First-principles data

r2SCAN predicts that ZrGeO4 (Cmmm) (-3% biaxial strain in the (001) plane) (remark: without LO-TO splitting) has a top zone-centre optical mode of 864 cm^-1. As measured, unstrained ZrGeO4 (I41/a) has a highest zone-centre phonon of 802 cm⁻¹ (powder, Raman spectroscopy).

MACE-MPA-0 (machine-learned potential) predicts that In3RhGa2 intermetallic (Immm) (on the lattice of Mg3RhGa2) (remark: doubtful: it relaxed to a cell whose proportions differ from the given one's by over 8%; without LO-TO splitting) has a top zone-centre optical mode of 231 cm^-1.

optB88-vdW gives hcp Ir (P63/mmc) (+1.2% biaxial strain in the (11-20) plane) (remark: without LO-TO splitting) a top zone-centre optical mode of 171 cm^-1.

rVV10 gives V3MoS5Se3 (P3m1) (on the lattice of W3MoS5Se3) (remark: without LO-TO splitting) a top zone-centre optical mode of 429 cm^-1.

PBEsol gives the bismuth tungsten oxide Bi2WO6 (Aea2) (-2.25% uniaxial strain along [010], other dimensions held) (remark: without LO-TO splitting) a top zone-centre optical mode of 977 cm^-1. Experimentally, unstrained Bi2WO6 (orthorhombic Aurivillius, Pca21) has a highest zone-centre phonon of 816 cm⁻¹ (powder, 300 K, Raman).

HSE06 gives α-VIr (Cmmm) (remark: without LO-TO splitting) a top zone-centre optical mode of 393 cm^-1.

PET-MAD-S 1.6 (machine-learned potential) gives the scandium gallium aluminum nitride Sc4GaAl3N8 (R3m) (remark: without LO-TO splitting) a top zone-centre optical mode of 750 cm^-1.

PBEsol predicts that Au3TaS3Te (R3m) (remark: without LO-TO splitting) has a top zone-centre optical mode of 380 cm^-1.

r2SCAN gives the barium lanthanum tantalum oxide Ba2LaTaO6 (C2/m) (at 2.5 GPa) (remark: without LO-TO splitting) a top zone-centre optical mode of 799 cm^-1.

LDA gives W3Rh intermetallic (Fm-3m) (remark: without LO-TO splitting) a top zone-centre optical mode of 177 cm^-1.

r2SCAN gives AgCdAlTe3 (Cm) (remark: without LO-TO splitting) a top zone-centre optical mode of 327 cm^-1.

LDA predicts that TiCu2Al (Fm-3m) (remark: without LO-TO splitting) has a top zone-centre optical mode of 300 cm^-1.

PET-OMat-S (machine-learned potential) gives the strontium calcium indium arsenide SrCa2In2As4 (C2/m) (remark: without LO-TO splitting) a top zone-centre optical mode of 210 cm^-1.

PBEsol predicts that RbSnInBr4Cl2 (C2) (-2.4% biaxial strain in the (001) plane) (remark: without LO-TO splitting) has a top zone-centre optical mode of 236 cm^-1.

SevenNet-0 (machine-learned potential) predicts that SrSbBiO6 (P312) (remark: without LO-TO splitting) has a top zone-centre optical mode of 579 cm^-1.

r2SCAN predicts that the cesium iridium sulfide CsIrS2 (R3m) (remark: without LO-TO splitting) has a top zone-centre optical mode of 342 cm^-1.

r2SCAN predicts that Nb5Cu intermetallic (Cmmm) (on the lattice of V5Cu) (remark: without LO-TO splitting) has a top zone-centre optical mode of 350 cm^-1.

r2SCAN+D3(BJ) predicts that the titanium oxide TiO3 (Cmcm) (remark: without LO-TO splitting) has a top zone-centre optical mode of 1000 cm^-1.

r2SCAN predicts that the sodium silver yttrium chloride NaAg2YCl6 (R-3) (remark: without LO-TO splitting) has a top zone-centre optical mode of 259 cm^-1.

rVV10 gives the titanium niobium selenide TiNbSe4 (P2/m) (remark: without LO-TO splitting) a top zone-centre optical mode of 288 cm^-1.

HSE06 predicts that YZnSn2 intermetallic (P4/nmm) (-0.5% biaxial strain in the (001) plane) (remark: without LO-TO splitting) has a top zone-centre optical mode of 185 cm^-1.

r2SCAN predicts that Li5Pt intermetallic (P-62m) (remark: without LO-TO splitting) has a top zone-centre optical mode of 463 cm^-1.

r2SCAN+D3(BJ) gives Tl2Ga2STe3 (P3m1) (remark: without LO-TO splitting) a top zone-centre optical mode of 280 cm^-1.

PBEsol predicts that PbB2SnO6 (R-3) (+2% uniaxial strain along [0001]) (remark: without LO-TO splitting) has a top zone-centre optical mode of 1215 cm^-1.

PBEsol predicts that inverse perovskite Ti3InN (-1% biaxial strain in the (001) plane) (remark: without LO-TO splitting) has a top zone-centre optical mode of 623 cm^-1.

r2SCAN predicts that the vanadium rhodium antimonide VRhSb (F-43m) (at 2.5 GPa) (remark: without LO-TO splitting) has a top zone-centre optical mode of 222 cm^-1.

r2SCAN predicts that Au3Ag4 (Immm) (+3.6% uniaxial strain along [010], other dimensions held) (remark: without LO-TO splitting) has a top zone-centre optical mode of 133 cm^-1.

PBEsol predicts that AgNiCu2 (Pmm2) (remark: without LO-TO splitting) has a top zone-centre optical mode of 255 cm^-1.

PET-OMat-S (machine-learned potential) predicts that RhCu2Zn4 intermetallic (I4/mmm) (remark: without LO-TO splitting) has a top zone-centre optical mode of 253 cm^-1.

PBEsol predicts that AlSiP (P3m1) (remark: without LO-TO splitting) has a top zone-centre optical mode of 492 cm^-1.

PBEsol predicts that VCrPt4 (Pmmm) (remark: without LO-TO splitting) has a top zone-centre optical mode of 251 cm^-1.

r2SCAN predicts that CrB-type ScSi (Cmcm) (-3% uniaxial strain along [010], other dimensions held) (remark: without LO-TO splitting) has a top zone-centre optical mode of 415 cm^-1.